First-principles data

ordered PbS0.5Se0.5 (I4_1/amd, #141), at p = 1 GPa / DFT (PBEsol) (remark: doubtful: the gap is so narrow that the bands may be crossed or inverted) / calculated smallest direct gap 0.100 eV; vs measured: PbS0.5Se0.5 (alloy, Fm-3m) at ambient pressure: band gap = 0.33 eV (300 K)